Computed values

Compound; Symmetry; System; experiment; Functional; Calculated smallest valence-to-conduction band separation at the same k-point [eV]
LiSrAl3N4 (strontium lithium aluminum nitride); P-1, No. 2; on the r2SCAN structure; -; G0W0 from HSE06; 5.43
cotunnite (lead dichloride); -; on the r2SCAN+rVV10 structure; band gap 4.88 eV (orthorhombic, 298 K); HISS; 5.40
vacancy-ordered double perovskite Rb2TeBr6; Fm-3m; -; -; DFT-HSE06; 2.93
spinel cadmium indium oxide; -; -; -; DFT-HSE06; 2.62
Ba2BiFeS5; Pnma, No. 62; -; band gap 1.28 eV (orthorhombic Pnma, powder, UV-vis-NIR absorption); HSEsol; 2.21
BaY2ZnO5; Pnma, No. 62; -; -; r²SCAN0; 5.83
Tl2Cd2(SO4)3 (dithallium dicadmium sulfate); P2_13, No. 198; -; -; PBE0; 6.82
Ba3MgNb2O9 (barium magnesium niobium oxide); P-3m1, No. 164; -; -; r²SCAN0; 5.68
CsVO3 (caesium metavanadate); Pbcm, No. 57; on the r2SCAN structure; -; r²SCAN0; 5.78
CsBi4Te6 (caesium bismuth telluride); C2/m, No. 12; on the r2SCAN+rVV10 structure; band gap 0.1 eV (powder, 295 K, infrared diffuse reflectance); DFT-HSE06; 0.75
SrHI3O9; P2_1/c, No. 14; on the r2SCAN structure; -; G0W0 from HSE06; 5.76
δ-caesium lead iodide; -; -; -; r²SCAN+rVV10, corrected for spin-orbit coupling; 2.17